DFT results

[WC] Li2AuGa (space group F-43m), (1 1 0)-oriented surface, d_slab = 8.7 Å: work function = 3.88 eV
[DFT-r2SCAN] CsRb3Li2In2Cl12 (space group R3m): density = 3.248 g/cm³, mean distance to the nearest neighbour = 2.739 Å, lattice constant a = 7.213 Å, lattice constant c = 36.02 Å, mean distance from Cs to its 12 nearest neighbours = 3.659 Å, mean distance from Rb to its 12 nearest neighbours = 3.634 Å
[GW (G₀W₀@PBE)] MgAgAs-type TiPtGe: calculated band gap = 1.28 eV
[PW91] VCoAg (space group Imm2), (1 0 0)-oriented surface, d_slab = 4.4 Å (remark: doubtful): density of states within about 0.2 eV of the Fermi level = 1.263 states/eV per atom
[RPBE] Ga6AlInP8 (space group Pm): volume = 22.4 Å³ per atom
[WC] ordered Ta0.5Nb0.5N (space group Imm2) (remark: doubtful: it includes the strain energy of another functional's geometry): energy of formation = -1.56 eV per atom
[MACE-MPA-0 (machine-learned potential)] Cd3ZnSe2Te2 (space group P3m1), neutral Te-on-Se antisite (next to 3 Cd and 1 Zn), 32-atom cell, from the pure elements: defect formation energy = 0.42 eV
[PET-OMat-S (machine-learned potential)] ordered Si0.5Ge0.5C (space group P-4m2), N substituting for C (next to 4 Si), 1-in-16 replacement: substitution energy = -0.93 eV
[CHGNet 0.3.0+D3(BJ) (machine-learned potential)] ordered AlSe0.5S0.5 (space group R3m), 2D sheet, 2-layer stack: cleavage energy = 0.60 J/m²
[DFT-PBE] MgZnO2 (space group C2/m), Al substituting for Zn (site 1 of 2), 1 in 9: calculated widest gap near the Fermi level = 2.276 eV, calculated gap between filled and empty levels = 0.000 eV [experiment: MgZnO2 (alloy, P63mc): band gap = 4.5 eV (film)]
[DFT-PBE] nickel monoxide (space group R-3m): largest spin moment on one atom = 1.343 μB [experiment: ordered moment = 2 μB (rhombohedral, for Ni, neutron diffraction)]
[DFT-PBEsol] CuIn2O4 (space group I41/amd), Co substituting for In, 1-in-8 replacement: lattice constant a = 6.231 Å, lattice constant c = 8.791 Å, mean distance from the doped site to its 6 nearest neighbours = 1.924 Å, change in volume per atom = -3.586 %
[DFT (LDA)] Ge2RhVTe6 (space group R3), 2D sheet, 2-layer stack: net moment = 0.20 μB per atom
[DFT-PBEsol] GaAl5P6 (space group Pm), Se substituting for P (site 6 of 6), 1-in-12 replacement: lattice constant a = 6.716 Å, lattice constant b = 3.876 Å, lattice constant c = 9.455 Å, mean distance from the doped site to its 4 nearest neighbours = 2.518 Å, change in volume per atom = 0.473 %
[DFT (LDA)] SrHfSb2 (space group R-3m), Si substituting for Sb, 1-in-14 replacement: density of states within about 0.4 eV of the Fermi level = 0.270 states/eV per atom
[r²SCAN+rVV10] Ta3Nb2WC6 (space group P-62m): density of states within about 0.4 eV of the Fermi level = 0.679 states/eV per atom